Simulation summary

Hf$_3$Co$_4$NiB$_2$ in #127, compare: elements by DFT (PBEsol) => GGA-PBEsol atomic volume 11.89 A^3/atom, E$_f$ (PBEsol) -0.579 eV atom⁻¹, largest atomic magnetic moment calculated with the PBEsol functional 0.00 μB
YAlB$_4$ in #65, compare: mixture by DFT (PBEsol) => GGA-PBEsol atomic volume 10.01 A^3/atom, E$_f$ (PBEsol) -0.532 eV atom⁻¹
Ti6Nb7Mo3Cu2 in P4mm, compare: mixture by DFT (PBEsol) => GGA-PBEsol atomic volume 15.99 A^3/atom, E$_f$ (PBEsol) -0.049 eV atom⁻¹
Li$_2$AuCl$_3$ in #166, compare: mixture by DFT (PBEsol) => GGA-PBEsol atomic volume 19.14 A^3/atom, E$_f$ (PBEsol) -1.301 eV atom⁻¹
BiF3 in Fm-3m, compare: structure by DFT (PBEsol) => GGA-PBEsol atomic volume 11.55 A^3/atom, E$_f$ (PBEsol) -2.212 eV atom⁻¹ [measured: volume 12.10 Å³/atom (295 K, diffraction), formation enthalpy -904 kJ/mol (cubic)]
FrLiMgI$_4$ in #23, compare: mixture by DFT (PBEsol) => GGA-PBEsol atomic volume 44.42 A^3/atom, E$_f$ (PBEsol) -1.214 eV atom⁻¹
PdZrF6 in R-3, compare: mixture by DFT (PBEsol) => GGA-PBEsol atomic volume 17.02 A^3/atom, E$_f$ (PBEsol) -2.686 eV atom⁻¹, largest atomic magnetic moment calculated with the PBEsol functional 1.36 μB
LiTi$_3$O$_5$ in #8, compare: mixture by DFT (PBEsol) => GGA-PBEsol atomic volume 9.42 A^3/atom, E$_f$ (PBEsol) -2.872 eV atom⁻¹, largest atomic magnetic moment calculated with the PBEsol functional 0.00 μB
BaLu$_2$ZnO$_5$ in #62, compare: mixture by DFT (PBEsol) => GGA-PBEsol atomic volume 13.05 A^3/atom, E$_f$ (PBEsol) -2.939 eV atom⁻¹
LaIr$_3$B$_2$ in #191, compare: mixture by DFT (PBEsol) => GGA-PBEsol atomic volume 13.65 A^3/atom, E$_f$ (PBEsol) -0.654 eV atom⁻¹ [measured: volume 13.82 Å³/atom (diffraction)]
rocksalt lanthanum antimonide, compare: elements by DFT (PBEsol) => GGA-PBEsol atomic volume 33.58 A^3/atom, E$_f$ (PBEsol) -1.255 eV atom⁻¹ [measured: volume 34.35 Å³/atom (diffraction), formation enthalpy -70.8 kcal/mol (NaCl type)]
LiScZrO$_4$ in #26, compare: mixture by DFT (PBEsol) => GGA-PBEsol atomic volume 11.77 A^3/atom, E$_f$ (PBEsol) -3.221 eV atom⁻¹
Hf$_9$Se in #187, compare: mixture by DFT (PBEsol) => GGA-PBEsol atomic volume 21.24 A^3/atom, E$_f$ (PBEsol) -0.220 eV atom⁻¹
Li$_2$CdCl$_4$ in #11, compare: mixture by DFT (PBEsol) => GGA-PBEsol atomic volume 22.00 A^3/atom, E$_f$ (PBEsol) -1.533 eV atom⁻¹
pyrochlore yttrium dititanate, compare: structure by DFT (PBEsol) => GGA-PBEsol atomic volume 11.53 A^3/atom, E$_f$ (PBEsol) -3.427 eV atom⁻¹ [measured: volume 11.70 Å³/atom (293 K, diffraction), formation enthalpy -3874 kJ/mol (298 K)]
LiRuIn$_2$ in #225, compare: mixture by DFT (PBEsol) => GGA-PBEsol atomic volume 16.58 A^3/atom, E$_f$ (PBEsol) -0.162 eV atom⁻¹ [measured: volume 16.69 Å³/atom (diffraction)]
CsTaTe3 in P63/mmc, compare: unasked by DFT (PBEsol) => GGA-PBEsol atomic volume 34.30 A^3/atom, E$_f$ (PBEsol) -0.582 eV atom⁻¹
BePt(CN)$_2$ in #160, compare: mixture by DFT (PBEsol) => GGA-PBEsol atomic volume 10.37 A^3/atom, E$_f$ (PBEsol) -0.019 eV atom⁻¹
Pd$_2$Ga in #139, compare: structure by DFT (PBEsol) => GGA-PBEsol atomic volume 14.27 A^3/atom, E$_f$ (PBEsol) -0.593 eV atom⁻¹ [measured: Pd2Ga (Pnma): volume 14.43 Å³/atom (295 K, diffraction), formation enthalpy -193 kJ/mol (give or take 0.021, by high-temperature direct synthesis calorimetry)]
monoclinic Dy2O3 in C2/m, compare: structure by DFT (PBEsol) (remark: 4f levels left out) => GGA-PBEsol atomic volume 13.46 A^3/atom, E$_f$ (PBEsol) -3.634 eV atom⁻¹ [measured: Dy2O3 (Ia-3): volume 15.01 Å³/atom (diffraction), formation enthalpy -1863.1 kJ/mol, or -3.8619 eV/atom (298 K)]
V2B2C in R-3m, compare: mixture by DFT (PBEsol) => GGA-PBEsol atomic volume 8.13 A^3/atom, E$_f$ (PBEsol) -0.650 eV atom⁻¹
PrFe$_2$Si$_2$ in #139, compare: elements by DFT (PBEsol) (remark: 4f levels left out) => GGA-PBEsol atomic volume 15.43 A^3/atom, E$_f$ (PBEsol) -0.660 eV atom⁻¹ [measured: volume 16.21 Å³/atom (diffraction)]
Y$_2$Te$_3$ (yttrium(III) telluride) in #166, compare: structure by DFT (PBEsol) => GGA-PBEsol atomic volume 33.22 A^3/atom, E$_f$ (PBEsol) -1.357 eV atom⁻¹
tsumoite (bismuth monotelluride), compare: elements by DFT (PBEsol) => GGA-PBEsol atomic volume 33.63 A^3/atom, E$_f$ (PBEsol) -0.188 eV atom⁻¹ [measured: volume 33.89 Å³/atom (diffraction), formation enthalpy -34 kJ/mol (298 K, EMF of concentration cells)]
CuPdPtS$_3$ in #44, compare: mixture by DFT (PBEsol) => GGA-PBEsol atomic volume 17.83 A^3/atom, E$_f$ (PBEsol) -0.354 eV atom⁻¹
LiCaRhCl$_6$ in #163, compare: mixture by DFT (PBEsol) => GGA-PBEsol atomic volume 21.77 A^3/atom, E$_f$ (PBEsol) -1.519 eV atom⁻¹
half-Heusler ScPtSb, compare: mixture by DFT (PBEsol) => GGA-PBEsol atomic volume 20.95 A^3/atom, E$_f$ (PBEsol) -1.190 eV atom⁻¹
NaLi$_5$(CO$_3$)$_3$ in #1, compare: mixture by DFT (PBEsol) => GGA-PBEsol atomic volume 9.75 A^3/atom, E$_f$ (PBEsol) -1.911 eV atom⁻¹
YBeScO4 in Pnma, compare: mixture by DFT (PBEsol) => GGA-PBEsol atomic volume 11.49 A^3/atom, E$_f$ (PBEsol) -3.389 eV atom⁻¹
Li4In in R-3m, compare: mixture by DFT (PBEsol) => GGA-PBEsol atomic volume 17.91 A^3/atom, E$_f$ (PBEsol) -0.225 eV atom⁻¹
CrOCl in Pmmn, compare: mixture by DFT (PBEsol) => GGA-PBEsol atomic volume 16.49 A^3/atom, E$_f$ (PBEsol) -1.599 eV atom⁻¹, largest atomic magnetic moment calculated with the PBEsol functional 2.38 μB [measured: formation enthalpy -139 kcal/mol]
Ba$_6$Dy$_3$GaO$_{12}$ in #13, compare: mixture by DFT (PBEsol) (remark: 4f levels left out) => GGA-PBEsol atomic volume 16.54 A^3/atom, E$_f$ (PBEsol) -2.915 eV atom⁻¹